Computed values

According to PET-MAD-S 1.6 (machine-learned potential), orthorhombic HfAu<sub>4</sub>Al [No. 65] has an E<sub>f</sub> of -0.47 eV atom⁻¹. According to PET-OMat-S (machine-learned potential), tetragonal FeCu<sub>4</sub>S<sub>4</sub> [No. 121] (at a pressure of 1.5 GPa) (remark: without LO-TO splitting) has a highest Γ-point phonon frequency of 342 cm-1. At the PET-OMat-S (machine-learned potential) level, orthorhombic Ir<sub>2</sub>RhAg [No. 25] shows a bulk modulus of 211 GPa. Experimentally, MnV2O4 (Fd-3m) has an ordered moment of 4.2 μB (for Mn, roughly, at 5 K, by neutron diffraction, on a powder). At the r²SCAN+rVV10 level, vuorelainenite (MnV<sub>2</sub>O<sub>4</sub>) (lattice fixed to that of ZnV<sub>2</sub>O<sub>4</sub>) shows an average DOS within approximately ±0.4 eV of the Fermi level of 0.562 states/eV per atom, a spin polarization around the Fermi energy of 97.07 % and a largest on-site spin moment of 4.074 μB. According to DFT-PBEsol, Heusler HfPd<sub>2</sub>Sn [No. 225] ((001) in-plane biaxial strain of -1.6%) has an average DOS within approximately ±0.2 eV of the Fermi level of 0.398 states/eV per atom, a mean Fermi speed of 5.131 10⁵ m/s, a strain-induced change in total energy of -1.060 meV atom⁻¹ and an average of the two in-plane principal stresses (tension taken as positive) of 0.535 GPa. According to LDA+SOC, tetragonal MoCo<sub>3</sub> [No. 139] (lattice fixed to that of MoPt<sub>3</sub>) has a net spin moment of 0.60 μB per atom. According to DFT-PBEsol, orthorhombic Ti<sub>3</sub>Pt<sub>2</sub>PdIn<sub>2</sub>Al [No. 38] (remark: without LO-TO splitting) has a highest Γ-point phonon frequency of 350 cm-1. At the DFT-r2SCAN level, orthorhombic Ti<sub>3</sub>W<sub>2</sub>Zn [No. 65] shows an electron-phonon resistivity at 300 K of 32.1 micro-ohm cm. According to DFT-PBEsol, tetragonal ordered MgS<sub>0.8</sub>Te<sub>0.2</sub> [No. 119] ((001) in-plane biaxial strain of -2%) (remark: without LO-TO splitting) has a highest Γ-point phonon frequency of 394 cm-1. At the evGW0@r²SCAN level, Al3NAs2 [I-4m2] (+1.5% biaxial strain in the (001) plane) shows a calculated smallest valence-to-conduction band gap at the same k-point of 1.460 eV. At the DFT-PBEsol level, trigonal Ca<sub>3</sub>Se<sub>2</sub>Te [No. 164] shows a m<sub>e</sub>* of 0.36 m₀. At the MACE-MPA-0 (machine-learned potential) level, tetragonal Cr<sub>2</sub>Mn<sub>3</sub>Al [No. 123] ((001) in-plane biaxial strain of +3%) shows a strain-induced change in total energy of 19.25 meV atom⁻¹ and an average of the two in-plane principal stresses (tension taken as positive) of 8.200 GPa. According to MS-PBEl, orthorhombic SrMgCdSn<sub>2</sub> [No. 22] has an average DOS within approximately ±0.4 eV of the Fermi level of 0.373 states/eV per atom. At the PBEsol+D3(BJ) level, monoclinic Ga<sub>2</sub>BAlN<sub>3</sub>Sb [No. 6] shows an average DOS within approximately ±0.2 eV of the Fermi level of 0.088 states/eV per atom. According to PET-MAD-S 1.6 (machine-learned potential), Cr2Co [Fd-3m] has a cell volume per atom of 11.1 Å3/atom. According to DFT-r2SCAN, orthorhombic HfNbMo [No. 74] has an E<sub>f</sub> of -0.09 eV atom⁻¹. According to DFT-r2SCAN, rhombohedral In<sub>4</sub>N<sub>2</sub>PAs [No. 160] has a min. optical phonon freq. at Γ (imag. as negative) of 34.30 cm-1. Experimentally, ZnTe (zincblende, F-43m) has a density of 5.6 g/cm³ (300 K). At the DFT-r2SCAN level, rock-salt ZnTe shows a density ρ of 6.815 g cm⁻³, a mean distance to the closest neighbouring atom of 2.865 angstrom, a length of lattice vector a of 5.730 angstrom and a minimum distance from Zn to any other atom of 2.865 angstrom. At the PBEsol+D3 level, In2PAs [R3m] (+3% biaxial strain in the (0001) plane) shows a cell volume per atom of 27.9 Å3/atom. According to LDA (VWN), tetragonal In<sub>2</sub>GaP<sub>3</sub> [No. 119] (at a pressure of 8 GPa) has a calculated E<sub>g</sub> of 1.04 eV. According to DFT-r2SCAN, orthorhombic Pd<sub>2</sub>B [No. 58] (remark: without LO-TO splitting) has a highest Γ-point phonon frequency of 572 cm-1. According to DFT-PBEsol, tetragonal Fe<sub>7</sub>Ga [No. 139] ((110) in-plane biaxial strain of +1.5%) has a net spin moment of 1.94 μB per atom. At the GW (G0W0 from HSE06) level, monoclinic GaAlS<sub>2</sub>Se [No. 8] (ε_[010] = +2.4%, uniaxial) shows a calculated E<sub>g</sub> of 3.57 eV. According to DFT-r2SCAN, tetragonal Co<sub>2</sub>HfGa [No. 123] (remark: without LO-TO splitting) has a highest Γ-point phonon frequency of 241 cm-1. At the HSE03+SOC level, La2OCl [R-3m] shows a cell volume per atom of 21.0 Å3/atom. According to PET-OMat-S+D3(BJ) (machine-learned potential), Mg4NbBiN6 [Cm] (remark: without LO-TO splitting) has a highest Γ-point phonon frequency of 800 cm-1. According to Stillinger-Weber (force field), Hg3Zn4S7 [I-4m2] has a cell volume per atom of 21.9 Å3/atom. According to DFT-r2SCAN, rhombohedral Ge<sub>7</sub>Sb [No. 160] has a density ρ of 6.359 g cm⁻³, a mean distance to the closest neighbouring atom of 2.722 angstrom, a length of lattice vector a of 7.771 angstrom, a c-axis lattice parameter of 9.440 angstrom, an avg. distance from Sb to its 3 NNs of 2.737 angstrom and an avg. distance from Ge to its 3 NNs of 2.723 angstrom. According to DFT-r2SCAN, cubic Mg<sub>4</sub>ZnCd<sub>3</sub>Ga<sub>4</sub> [No. 215] has a cell volume per atom of 21.3 Å3/atom. Measurements on SiP (Cmc21) find a volume of 20.64 Å³/atom (293 K, diffraction). At the optB88-vdW level, SiP [I4mm] shows a cell volume per atom of 16.8 Å3/atom. According to DFT-r2SCAN, SiTiN2O [I4mm] has a direction-averaged hole mass m<sub>h</sub> (harmonic mean) of 0.717 m₀. According to r²SCAN+D3(BJ)-ATM+SOC, rhombohedral ordered CdS<sub>0.2</sub>Se<sub>0.8</sub> [No. 160] has an E<sub>f</sub> of -0.76 eV atom⁻¹.